{"compound": "monoclinic zirconium triselenide", "space_group": "P2₁/m", "system": "+0.75% uniaxial strain along [100]", "method": "r2SCAN+D3(BJ)", "theoretical smallest direct gap [eV]": 0.914}
{"compound": "rhombohedral C₂SiZr", "space_group": "R3m", "method": "HSE06@PBE", "theoretical smallest direct gap [eV]": 1.851}
{"compound": "rhombohedral CdGeO₆Ti₂", "space_group": "R3", "method": "DFT-r2SCAN", "theoretical smallest direct gap [eV]": 1.931}
{"compound": "trigonal selenium", "method": "HSE06@PBE", "theoretical smallest direct gap [eV]": 1.895, "measured": "smallest direct gap = 1.95 eV (at an unstated temperature)"}
{"compound": "CuP2SbSe6", "space_group": "P-31c", "system": "+0.8% biaxial strain in the (11-20) plane", "method": "PBE0", "theoretical smallest direct gap [eV]": 2.181}
{"compound": "NaCl-type strontia", "method": "GLLB-SC", "theoretical smallest direct gap [eV]": 7.040, "measured": "smallest direct gap = 5.79 eV (NaCl type, single crystal, 2 K, direct gap at X point)"}
{"compound": "tetragonal O₂SbTl", "space_group": "P4mm", "system": "-2.25% biaxial strain in the (001) plane", "method": "DFT-PBE", "theoretical smallest direct gap [eV]": 1.481}
{"compound": "trigonal Cu₂LiNaTe₂", "space_group": "P3̄m1", "method": "DFT (LDA)", "theoretical smallest direct gap [eV]": 0.649}
{"compound": "trigonal C₂PbSi", "space_group": "P3m1", "system": "-1.5% biaxial strain in the (10-10) plane", "method": "HSE06@PBE", "theoretical smallest direct gap [eV]": 1.555}
{"compound": "tetragonal CaO₉Sr₂Ti₃", "space_group": "P4/mmm", "method": "DFT-HSE06", "theoretical smallest direct gap [eV]": 3.752}
{"compound": "trigonal BInNP", "space_group": "P3m1", "system": "on the lattice of GaBNP", "method": "r2SCAN+D3(BJ)-ATM", "theoretical smallest direct gap [eV]": 0.551}
{"compound": "hexagonal H₃O₉P₃Sc₂", "space_group": "P6₃/m", "method": "r2SCAN0", "theoretical smallest direct gap [eV]": 7.915}
{"compound": "orthorhombic GeO₆Si₂", "space_group": "C222", "system": "-0.8% biaxial strain in the (010) plane", "method": "HSE06@PBE", "theoretical smallest direct gap [eV]": 6.420}
{"compound": "trigonal AlGa₃N₄", "space_group": "P3m1", "system": "+1.6% uniaxial strain along [0001], other dimensions held", "method": "PBE0@PBE", "theoretical smallest direct gap [eV]": 4.121, "measured": "AlGa3N4 (alloy, P63mc): band gap = 3.95 eV (film, 106 nm, 300 K, spectroscopic ellipsometry)"}
{"compound": "orthorhombic LaNO₂Ti", "space_group": "Pmma", "method": "DFT-PBE", "theoretical smallest direct gap [eV]": 0.774}
{"compound": "ilmenite-type manganese metagermanate", "space_group": "R3̄", "system": "at 15 GPa", "method": "DFT-HSE06", "theoretical smallest direct gap [eV]": 3.922, "largest spin moment on one atom [μB]": 4.533, "measured": "MnGeO3 (R-3) at ambient pressure: ordered moment = 4.6 μB (for Mn, 4.2 K, time-of-flight neutron powder diffraction)"}
{"compound": "tetragonal F₄MgZn", "space_group": "P4̄2₁m", "system": "+3% biaxial strain in the (001) plane, other dimensions held", "method": "DFT-PBE", "theoretical smallest direct gap [eV]": 4.740}
{"compound": "stishovite (SiO2)", "space_group": "P42/mnm", "method": "BLYP", "theoretical smallest direct gap [eV]": 4.556, "measured": "optical gap = 8.75 eV (single crystal, 290 K, optical absorption threshold)"}
{"compound": "rhombohedral boron subphosphide", "space_group": "R3̄m", "system": "at 4.5 GPa", "method": "DFT (LDA)", "theoretical smallest direct gap [eV]": 2.458}
{"compound": "PX-phase PTO", "system": "-3% biaxial strain in the (001) plane", "method": "WC", "theoretical smallest direct gap [eV]": 2.168}
{"compound": "trigonal S₇SeSn₄", "space_group": "P3m1", "method": "r2SCAN+D3(BJ)", "theoretical smallest direct gap [eV]": 1.571}
{"compound": "Bi2InSb3Te9", "system": "sheet", "method": "revPBE", "theoretical smallest direct gap [eV]": 0.861}
{"compound": "hexagonal Al₂SeTe", "space_group": "P6̄m2", "system": "+3% shear strain between [11-20] and [0001]", "method": "DFT (LDA)", "theoretical smallest direct gap [eV]": 1.009}
{"compound": "3R-molybdenum disulphide", "space_group": "R3m", "system": "+1.5% biaxial strain in the (0001) plane", "method": "PBE0@PBE", "theoretical smallest direct gap [eV]": 2.725}
{"compound": "layered hexagonal AlN", "space_group": "P63/mmc", "method": "HSE06@PBE", "theoretical smallest direct gap [eV]": 4.666, "measured": "AlN (F-43m): smallest direct gap = 5.93 eV (film, spectroscopic ellipsometry)"}
{"compound": "cubic Al₃N₄Y", "space_group": "Pm3̄m", "system": "on the lattice of YSc3N4", "method": "DFT-PBE", "theoretical smallest direct gap [eV]": 0.323}
{"compound": "Ge3Si5", "space_group": "Cmm2", "system": "-1.6% uniaxial strain along [010]", "method": "GW (G0W0@PBEsol)", "theoretical smallest direct gap [eV]": 0.611}
{"compound": "orthorhombic BaI₃K", "space_group": "Pnma", "method": "HSE06@PBE", "theoretical smallest direct gap [eV]": 4.801}
{"compound": "monoclinic Cd₄SSeTe₂", "space_group": "Pm", "system": "at 2 GPa", "method": "DFT-HSE06", "theoretical smallest direct gap [eV]": 1.078}
{"compound": "cubic rubidium chloride", "space_group": "Pm3̄m", "system": "-0.5% biaxial strain in the (110) plane", "method": "DFT-PBE", "theoretical smallest direct gap [eV]": 5.247, "measured": "unstrained RbCl (Fm-3m): band gap = 8.5 eV"}
{"compound": "orthorhombic BeSeTeZn", "space_group": "Pmm2", "system": "+1.2% biaxial strain in the (100) plane", "method": "DFT (LDA)", "theoretical smallest direct gap [eV]": 1.174}
{"compound": "tetragonal CaO₆SrZr₂", "space_group": "I4̄2m", "system": "+2% uniaxial strain along [001]", "method": "HSE06@PBE", "theoretical smallest direct gap [eV]": 5.665}